Calculated properties

Q: What does DFT-r2SCAN give for TiAl2 (Fm-3m, No. 225)?
A: The density of states within about 0.2 eV of the Fermi level is 0.614 states/eV per atom and the mean Fermi velocity is 4.526 10⁵ m/s.

Q: What does DFT-PBE give for hcp Ti (-2.4% biaxial strain in (0001), no Poisson relaxation) (remark: doubtful)?
A: The mean Fermi velocity is 2.579 10⁵ m/s.

Task: estimate the PET-OMat-S (machine-learned potential) result for LiBeSb (P4/nmm).
Answer: formation energy -0.22 eV per atom

Q: What does DFT-PBEsol give for GaAs (biaxially strained by +1.5% in the (111) plane)?
A: The energy relative to the unstrained cell is 4.844 meV/atom and the mean in-plane stress, positive in tension is 2.221 GPa.

As measured, SrGa4 (I4/mmm) has a volume of 21.22 Å³/atom (120 K, diffraction).
Q: What does DFT-PBE give for SrGa4 (I4/mmm, No. 139)?
A: The volume is 22.2 Å³ per atom.

Task: estimate the PBE+D3(BJ) result for ZnSiN2 (P3m1, No. 156).
Answer: bulk modulus 175 GPa

When unstrained Hf (hcp, P63/mmc) is measured, the band gap is 0 eV (a metal, no gap).
Task: estimate the DFT-PBEsol result for hcp Hf (+4.5% shear, axes [1-100] and [11-20]).
Answer: calculated band gap 0.00 eV

Q: What does MACE-MPA-0 (machine-learned potential) give for NbMo3N4 (P-6m2, No. 187)?
A: The bulk modulus is 394 GPa.

Q: What does EAM (force field) give for WMo3 (P2/m)?
A: The shear modulus (Hill average) is 132.5 GPa, the Young's modulus (Hill average) is 344.8 GPa, the Poisson's ratio (Hill average) is 0.301, the longitudinal speed of sound in a polycrystal is 6.118 km/s, the transverse speed of sound in a polycrystal is 3.265 km/s and the elastic Debye temperature is 433.2 K.

When PdTe (P63/mmc) is measured, the volume is 21.17 Å³/atom (diffraction).
Task: estimate the rev-vdW-DF2 result for NiAs-type PdTe.
Answer: volume 22.3 Å³ per atom

Task: estimate the DFT (LDA) result for LuAu2 (I4/mmm, No. 139).
Answer: density of states within about 0.2 eV of the Fermi level 0.310 states/eV per atom and mean Fermi velocity 7.192 10⁵ m/s

Q: What does DFT-r2SCAN give for TiTa2C3 (P-3m1, No. 164)?
A: The density is 11.37 g/cm³, the mean distance to the nearest neighbour is 2.209 Å, the lattice constant a is 3.135 Å, the lattice constant c is 7.649 Å and the mean distance from the Ti site to its 6 nearest neighbours is 2.200 Å.

Task: estimate the DFT-PBEsol result for ZrNb2CN2 (I4/mmm, No. 139).
Answer: resistivity times mean free path, ρλ (in the basal plane) 5.915 10⁻¹⁶ Ω m², resistivity times mean free path, ρλ (along c) 13.37 10⁻¹⁶ Ω m², Poisson's ratio (Hill average) 0.267, longitudinal speed of sound in a polycrystal 8.063 km/s, transverse speed of sound in a polycrystal 4.549 km/s and elastic Debye temperature 673.9 K

Q: What does DFT-PBEsol give for TiSi2C3 (I-4m2) (-1% biaxial strain in the (001) plane)?
A: The energy relative to the unstrained cell is 2.536 meV/atom and the mean in-plane stress, positive in tension is -3.503 GPa.

Q: What does DFT-r2SCAN give for W2MoC3 (P-6m2, No. 187)?
A: The volume is 10.4 Å³ per atom.

In experiments on unstrained SiO2 (amorphous, fused silica), the band gap is 9.0 eV (298 K).
Q: What does GW (G₀W₀@PBE) give for beta-cristobalite SiO2 (I-42d, No. 122) (ε = +2% along [001], all other strain components zero)?
A: The calculated band gap is 8.84 eV.

Q: What does GW (G₀W₀@PBEsol) give for GaAl2P2As (P3m1, No. 156) (biaxially strained by +1% in the (0001) plane)?
A: The calculated smallest direct gap is 2.287 eV.

Task: estimate the DFT-PBEsol result for Mo3ZrN4 (P-6m2, No. 187).
Answer: density of states within about 0.2 eV of the Fermi level 0.437 states/eV per atom, shear modulus (Hill average) 136.3 GPa, Young's modulus (Hill average) 359.8 GPa, elastic constant C12 230.0 GPa, elastic constant C13 222.8 GPa and elastic constant C33 545.1 GPa

Task: estimate the DFT (LDA) result for LiF (Fm-3m) (remark: doubtful).
Answer: hole mass (harmonic mean over directions) 2.285 m_e

In the lab, ZrC (Fm-3m) shows a volume of 12.98 Å³/atom (298 K, diffraction).
Q: What does DFT (LDA) give for rock-salt ZrC (Fm-3m)?
A: The volume is 12.4 Å³ per atom.

Q: What does DFT-PBE give for Pt7Sb (Fm-3m, No. 225)?
A: The calculated band gap is 0.00 eV.

In experiments on unstrained BAs (zinc blende, F-43m), the smallest direct gap is 4.12 eV (300 K, spectroscopic ellipsometry).
Task: estimate the DFT (LDA) result for cubic BAs (F-43m) (-2.4% biaxial strain in the (001) plane).
Answer: calculated smallest direct gap 3.105 eV

Task: estimate the DFT-PBEsol result for TaRe2 (P-3m1, No. 164).
Answer: resistivity at 300 K 13.8 μΩ cm

Experiment gives RbO3I (Pm-3m) a volume of 18.47 Å³/atom (diffraction).
Task: estimate the MACE-MPA-0 (machine-learned potential) result for RbO3I (R3m, No. 160).
Answer: volume 20.1 Å³ per atom

When AgGaS2 (I-42d) is measured, the volume is 21.15 Å³/atom (diffraction).
Q: What does DFT-PBE give for chalcopyrite AgGaS2 (I-42d, No. 122)?
A: The volume is 22.4 Å³ per atom.

As measured, unstrained SiC (phase not stated) has an electron mass of 0.6 m_e (mean value).
Task: estimate the DFT-PBE result for 2H-SiC (P63mc) (+1.5% shear strain between [0001] and [11-20]).
Answer: mean electron effective mass 0.36 electron masses

Q: What does DFT-PBE give for ordered HgTe0.25Se0.75 (P-43m, No. 215)?
A: The bulk modulus is 40 GPa.

Q: What does DFT-PBEsol give for ordered Sc0.5In0.5N (P4/mmm, No. 123) (+2.4% shear, axes [001] and [110])?
A: The longitudinal speed of sound in a polycrystal is 7.366 km/s, the transverse speed of sound in a polycrystal is 4.293 km/s and the elastic Debye temperature is 621.4 K.

Measurements on HfB2 (P6/mmm) find a Poisson's ratio of 0.12 (298 K) and a Debye temperature of 499 K (calorimetric, low-temperature heat capacity).
Q: What does DFT-PBEsol give for hexagonal HfB2?
A: The elastic constant C33 is 475.5 GPa, the elastic constant C44 is 277.9 GPa, the Poisson's ratio (Hill average) is 0.134, the longitudinal speed of sound in a polycrystal is 7.304 km/s, the transverse speed of sound in a polycrystal is 4.749 km/s and the elastic Debye temperature is 725.6 K.

Experiment gives LiCu2Ge (Fm-3m) a volume of 12.78 Å³/atom (diffraction).
Task: estimate the DFT (LDA) result for LiCu2Ge (Fm-3m).
Answer: volume 11.9 Å³ per atom

Measurements on unstrained ScAuGe (P63mc) find a volume of 18.34 Å³/atom (diffraction).
Q: What does PET-OMat-S (machine-learned potential) give for ScAuGe (P63mc, No. 186) (biaxially strained by -3% in the (0001) plane)?
A: The volume is 18.3 Å³ per atom.

Task: estimate the DFT-r2SCAN result for BaZn (Pm-3m, No. 221) (at the lattice parameters of BaCd).
Answer: electron-phonon coupling constant λ 0.630 and electrons' mean free path at 300 K 4.450 nm